[LDA] orthorhombic Cr7C3: formation energy = -0.20 eV/atom; vs lab value: formation enthalpy -0.1546 eV/atom (298 K, adiabatic oxygen combustion calorimetry)
[r2SCAN+D3] Pd2MnSn in Fm-3m: volume = 16.0 Å³/atom; vs lab value: volume 16.25 Å³/atom (diffraction)
[vdW-DF3-opt2] Tb2Ba3P4S16 in No. 60: volume = 24.4 Å³/atom; vs lab value: volume 24.74 Å³/atom (293 K, diffraction)
[BLYP] full-Heusler TiRu2Si: volume = 14.0 Å³/atom
[r2SCANh] beta-NaFeO2-type InLiS2: calculated least direct gap = 3.39 eV; vs lab value: band gap 3.6 eV
[optB86b-vdW] Ni3B in No. 62: volume = 9.3 Å³/atom; vs lab value: volume 9.48 Å³/atom (293 K, diffraction)
[PBE0] B1 YbTe: lattice constant a = 6.400 Å; vs lab value: a = 6.353 Å (NaCl type)
[PBE+D3] InCl3 in C2/m: formation energy = -1.25 eV/atom; vs lab value: formation enthalpy -128.5 kcal/mol, or -1.393 eV/atom (298 K)
[B3LYP] W2BiErO9 in No. 62 (remark: 4f levels left out): calculated least direct gap = 4.73 eV
[LDA] L12 YPt3 in Pm-3m: volume = 16.4 Å³/atom; vs lab value: volume 16.93 Å³/atom (diffraction)
[BEEF-vdW] Cs2ZnSn3Se8 in P212121: volume = 37.0 Å³/atom; vs lab value: volume 32.44 Å³/atom (293 K, diffraction)
[r2SCAN+rVV10] ReK2H9 in No. 189: volume = 11.6 Å³/atom; vs lab value: volume 12.30 Å³/atom (diffraction)
[PBE+D3] Zn2MoO7Te in No. 4 (remark: D3 may have made this false): volume = 14.3 Å³/atom; vs lab value: volume 14.14 Å³/atom (293 K, diffraction)
[B3LYP] Mg2GeSe4 in Pnma, on the r2SCAN structure: calculated least direct gap = 2.93 eV; vs lab value: band gap 2.02 eV (orthorhombic, single crystal)
[B3LYP] TiCu3LiS4 in No. 215: volume = 19.6 Å³/atom
[r2SCAN] L12 PdCu3 in Pm-3m: formation energy = -0.10 eV/atom
[PBE] Ti6Na2O13 in No. 12: formation energy = -2.90 eV/atom; vs lab value: formation enthalpy -6320 kJ/mol (powder, 298.15 K, hydrofluoric acid solution calorimetry)
[rVV10] kagome-staircase V2Ni3O8 (remark: in its own antiferromagnetic order): net magnetic moment = 0.00 μB/atom
[PBEsol] MnIrSn in F-43m: spin moment of Mn = 3.37 μB
[r2SCAN+rVV10] GdFeO3-type TiYO3: net magnetic moment = 0.20 μB/atom; vs lab value: net moment 0.168 μB/atom (in a field of 7 T along the easy axis, at 5 K, by SQUID magnetometry, on a single crystal)
[MS2] sillenite Bi12SiO20: bulk modulus = 64 GPa; vs lab value: bulk modulus 63 GPa (powder, synchrotron X-ray diffraction under pressure)
[BEEF-vdW] BiMnO3 in C2/c: volume = 12.7 Å³/atom
[BEEF-vdW] Pb2VO8Se2Cl in No. 4: calculated least direct gap = 1.72 eV
[r2SCAN] CaBi2 in Cmcm: longitudinal speed of sound = 2.75 km/s, transverse speed of sound = 1.46 km/s, Debye temperature = 152 K; vs lab value: Debye temperature 157 K (orthorhombic ZrSi2 type, single crystal, calorimetric, low-temperature specific heat in 500 Oe)
[HSE06] beryllonite (BeNaPO4): volume = 10.8 Å³/atom; vs lab value: volume 10.65 Å³/atom (diffraction)
[PBE+D3] Zn2Ca in No. 74: volume = 20.1 Å³/atom
[revPBE+D3] Cs2HfF6 in P-3m1 (remark: without LO-TO splitting): highest zone-center phonon frequency = 552 cm-1
[LDA] BaZnF4 in Cmc21: electronic permittivity = 2.63
[vdW-DF2] rock-salt SrO: volume = 18.3 Å³/atom; vs lab value: volume 17.18 Å³/atom (diffraction)
[PET-OMat, harmonic, on a structure that the potential relaxed and DFT didn't] ZnWO4 in P2/c (remark: without LO-TO splitting): highest zone-center phonon frequency = 840 cm-1; vs lab value: highest zone-centre phonon 906.9 cm⁻¹ (Raman scattering)
[r2SCAN] B3 AlP: electronic permittivity = 7.33; vs lab value: electronic permittivity 7.54
[RPBE] spinel Cr2ZnS4: spin moment of Cr = 2.69 μB